{"compound": "Ti₃Mo₃Ge₂Si", "space_group": "#189", "system": "-1% uniaxial strain along [0001]", "method": "r²SCAN", "lattice constant a [Å]": 7.011, "lattice constant c [Å]": 3.241, "density [g/cm³]": 7.280, "mean distance to the nearest neighbour [Å]": 2.561, "shortest distance from Ge to its first shell of neighbours [Å]": 2.628, "longest distance from Ge to its first shell of neighbours [Å]": 2.723}
{"compound": "Li₄CuNBrCl", "space_group": "#44", "method": "HSE", "lattice constant a [Å]": 3.678, "lattice constant b [Å]": 6.096, "lattice constant c [Å]": 11.74, "density [g/cm³]": 2.786, "mean distance to the nearest neighbour [Å]": 2.095}
{"compound": "Zn₂Ge₂P₂SbAs", "space_group": "#1", "system": "+2.4% biaxial strain in the (001) plane", "method": "HSE", "lattice constant a [Å]": 5.827, "lattice constant b [Å]": 5.850, "lattice constant c [Å]": 6.802, "density [g/cm³]": 4.770, "mean distance to the nearest neighbour [Å]": 2.415, "shortest distance from Zn to its first shell of neighbours [Å]": 2.394}
{"compound": "YScSe₂", "space_group": "#160", "method": "r²SCAN", "lattice constant a [Å]": 3.877, "lattice constant c [Å]": 20.55, "density [g/cm³]": 5.433, "mean distance to the nearest neighbour [Å]": 2.750}
{"compound": "Li₇TaO₆", "space_group": "#146", "method": "r²SCAN", "lattice constant a [Å]": 5.516, "lattice constant c [Å]": 14.57, "density [g/cm³]": 4.222, "mean distance to the nearest neighbour [Å]": 1.916, "shortest distance from Ta to its first shell of neighbours [Å]": 1.985, "longest distance from Ta to its first shell of neighbours [Å]": 2.028}
{"compound": "MgZn2O3", "space_group": "Cmc21", "method": "r²SCAN", "lattice constant a [Å]": 3.253, "lattice constant b [Å]": 16.82, "lattice constant c [Å]": 5.179, "density [g/cm³]": 4.759, "mean distance to the nearest neighbour [Å]": 1.967}
{"compound": "orthorhombic Bi₂SiO₅", "space_group": "#36", "method": "r²SCAN", "lattice constant a [Å]": 15.24, "lattice constant b [Å]": 5.490, "lattice constant c [Å]": 5.340, "density [g/cm³]": 7.822, "mean distance to the nearest neighbour [Å]": 1.892, "shortest distance from Bi to its first shell of neighbours [Å]": 2.164, "measured": "a = 15.19, c = 5.314 Å (on the paper's own axes)"}
{"compound": "TiVSi", "space_group": "#129", "method": "r²SCAN", "lattice constant a [Å]": 3.524, "lattice constant c [Å]": 6.941, "density [g/cm³]": 4.890, "mean distance to the nearest neighbour [Å]": 2.537}
{"compound": "Ga₃B₄P₇", "space_group": "#119", "method": "r²SCAN", "lattice constant a [Å]": 3.445, "lattice constant c [Å]": 35.49, "density [g/cm³]": 3.700, "mean distance to the nearest neighbour [Å]": 2.091, "shortest distance from B to its first shell of neighbours [Å]": 2.036, "longest distance from B to its first shell of neighbours [Å]": 2.045}
{"compound": "CsVI₃", "space_group": "#194", "method": "HSE", "remark": "not the ground state", "lattice constant a [Å]": 8.276, "lattice constant c [Å]": 7.005, "density [g/cm³]": 4.512, "mean distance to the nearest neighbour [Å]": 3.123, "measured": "a = 8.124, c = 6.774 Å (BaNiO3 type, 293 K, neutron powder diffraction)"}
{"compound": "beta1-Cu₃Al", "space_group": "#225", "system": "+2% biaxial strain in the (111) plane", "method": "r²SCAN", "lattice constant a [Å]": 5.846, "density [g/cm³]": 7.239, "mean distance to the nearest neighbour [Å]": 2.485, "shortest distance from Cu to its first shell of neighbours [Å]": 2.485, "longest distance from Cu to its first shell of neighbours [Å]": 2.547, "strain normal to the (111) plane [%]": -0.730, "measured": "unstrained Cu3Al (DO_3, Fm-3m): a = 5.84 Å"}
{"compound": "InAl₃N₄", "space_group": "#38", "method": "r²SCAN", "lattice constant a [Å]": 3.192, "lattice constant b [Å]": 6.420, "lattice constant c [Å]": 9.076, "density [g/cm³]": 4.495, "mean distance to the nearest neighbour [Å]": 1.917, "shortest distance from N to its first shell of neighbours [Å]": 1.852}
{"compound": "Cu₂InGaS₄", "space_group": "#121", "method": "r²SCAN", "lattice constant a [Å]": 5.427, "lattice constant c [Å]": 10.77, "density [g/cm³]": 4.604, "mean distance to the nearest neighbour [Å]": 2.323}
{"compound": "TiIrCoGe", "space_group": "#119", "system": "+2% uniaxial strain along [001]", "method": "r²SCAN", "lattice constant a [Å]": 3.849, "lattice constant c [Å]": 7.231, "density [g/cm³]": 11.52, "mean distance to the nearest neighbour [Å]": 2.640, "shortest distance from Ti to its first shell of neighbours [Å]": 2.640, "longest distance from Ti to its first shell of neighbours [Å]": 2.722}
{"compound": "CdSn2I6", "space_group": "C2/m", "system": "-0.5% uniaxial strain along [100]", "method": "r2SCAN+rVV10", "lattice constant a [Å]": 15.94, "lattice constant b [Å]": 4.391, "lattice constant c [Å]": 10.38, "density [g/cm³]": 5.234, "mean distance to the nearest neighbour [Å]": 3.078, "shortest distance from Cd to its first shell of neighbours [Å]": 3.003}
{"compound": "ZrTaIr₂", "space_group": "#6", "method": "r²SCAN", "lattice constant a [Å]": 3.090, "lattice constant b [Å]": 4.377, "lattice constant c [Å]": 5.331, "density [g/cm³]": 15.78, "mean distance to the nearest neighbour [Å]": 2.685, "β of the conventional cell [°]": 106.6}
{"compound": "Ca₃BeN₂O", "space_group": "#123", "method": "r²SCAN", "lattice constant a [Å]": 3.504, "lattice constant c [Å]": 8.110, "density [g/cm³]": 2.890, "mean distance to the nearest neighbour [Å]": 1.994}
{"compound": "HfO", "space_group": "#189", "method": "r²SCAN", "lattice constant a [Å]": 5.209, "lattice constant c [Å]": 3.175, "density [g/cm³]": 12.98, "mean distance to the nearest neighbour [Å]": 2.161, "mean distance from Hf to its 3 nearest neighbours [Å]": 2.200}
{"compound": "Ni₂PtAg₃Bi₆", "space_group": "#148", "method": "r²SCAN", "lattice constant a [Å]": 7.542, "lattice constant c [Å]": 17.00, "density [g/cm³]": 11.24, "mean distance to the nearest neighbour [Å]": 2.768, "shortest distance from Pt to its first shell of neighbours [Å]": 2.846, "longest distance from Pt to its first shell of neighbours [Å]": 2.847}
{"compound": "Sn2PbSi", "space_group": "P-6m2", "method": "r²SCAN", "lattice constant a [Å]": 4.481, "lattice constant c [Å]": 14.94, "density [g/cm³]": 6.044, "mean distance to the nearest neighbour [Å]": 2.690, "shortest distance from Si to its first shell of neighbours [Å]": 2.392, "longest distance from Si to its first shell of neighbours [Å]": 2.702}
{"compound": "CaAuSb", "space_group": "#186", "system": "+1.2% uniaxial strain along [1-100]", "method": "r²SCAN", "lattice constant a [Å]": 4.686, "lattice constant c [Å]": 8.016, "density [g/cm³]": 7.886, "mean distance to the nearest neighbour [Å]": 2.880, "shortest distance from Au to its first shell of neighbours [Å]": 2.732, "longest distance from Au to its first shell of neighbours [Å]": 3.525}
{"compound": "YSc₃Al₄Ge₄", "space_group": "#8", "method": "r²SCAN", "lattice constant a [Å]": 7.892, "lattice constant b [Å]": 11.16, "lattice constant c [Å]": 5.416, "density [g/cm³]": 4.650, "mean distance to the nearest neighbour [Å]": 2.697, "β of the conventional cell [°]": 111.4}
{"compound": "CdHgSTe", "space_group": "R3m", "system": "-3.6% biaxial strain in the (10-10) plane", "method": "r²SCAN", "lattice constant a [Å]": 4.507, "lattice constant c [Å]": 41.62, "density [g/cm³]": 6.703, "mean distance to the nearest neighbour [Å]": 2.613, "shortest distance from Hg to its first shell of neighbours [Å]": 2.605, "longest distance from Hg to its first shell of neighbours [Å]": 2.815}
{"compound": "BaIrSiO₆", "space_group": "#149", "method": "r²SCAN", "remark": "doubtful", "lattice constant a [Å]": 4.977, "lattice constant c [Å]": 5.807}